DFT results

r2SCAN+rVV10 run on orthorhombic Al1 Ga1 O4 Zn1 in Imma finished: calculated density = 5.47 g cm⁻³, ΔE vs. competing phases = 8 meV atom⁻¹, cohesive energy (E_coh) = 5.34 eV per atom
DFT-HSE06 run on cubic germanium telluride in Fm-3m finished: calculated smallest direct gap = 0.49 eV
DFT-r2SCAN run on La5Ti2O12 in C2/m finished: bulk modulus = 136 GPa
DFT-r2SCAN run on orthorhombic Ir1 Y2 in Pnma finished: mean atomic volume = 24.5 Å³ per atom
DFT-r2SCAN run on cubic O6 Sc1 Y3 in Ia-3 finished: mean atomic volume = 14.1 Å³ per atom
DFT-r2SCAN run on orthorhombic Cl8 Li5 Tl1 in Cmmm finished: magnetic moment per atom = 0.00 Bohr magnetons per atom
r2SCAN+rVV10 run on tetragonal tin monoxide finished: calculated density = 6.52 g cm⁻³, ΔE vs. competing phases = 39 meV atom⁻¹, cohesive energy (E_coh) = 4.58 eV per atom; vs expt.: density 6.45 g/cm³ (tetragonal, 298 K), cohesive energy 837.1 kJ/mol (enthalpy of atomisation at 298.15 K)
DFT-r2SCAN run on monoclinic Ga8 Ni3 Y3 in Cm finished: magnetic moment per atom = 0.00 Bohr magnetons per atom
DFT-r2SCAN run on clinopyroxene cobalt metagermanate finished: mean atomic volume = 11.0 Å³ per atom; vs expt.: volume 11.11 Å³/atom (diffraction)
DFT-r2SCAN run on YO in R-3m finished: heat of formation = -3.14 eV per atom
r2SCAN+U run on Ca2Pb2CuFeO6 in Pnc2 finished: magnetic moment per atom = 0.00 Bohr magnetons per atom
DFT-r2SCAN run on hexagonal Lu1 Pd1 Zn1 in P-62m finished: mean atomic volume = 18.6 Å³ per atom
DFT-r2SCAN run on orthorhombic ordered Zr0.25Ti0.75N in Cmmm finished: shear modulus G = 182 GPa, Young's modulus (Y) = 449 GPa
DFT-r2SCAN run on Y3Ni2Si2 in Pbcm, (102) surface finished: specific surface energy = 1.37 J m-2
r2SCAN+rVV10 run on hexagonal InGaO3 finished: heat of formation = -2.03 eV per atom
DFT-r2SCAN run on monoclinic Fe3 Sn4 in C2/m finished: maximum on-site magnetic moment = 2.66 μB, spontaneous magnetization = 0.00 T, spin polarization ratio at the Fermi energy (absolute value) = 0.00 %, energy change from FM to the most stable non-FM ordering = -19 meV per magnetic atom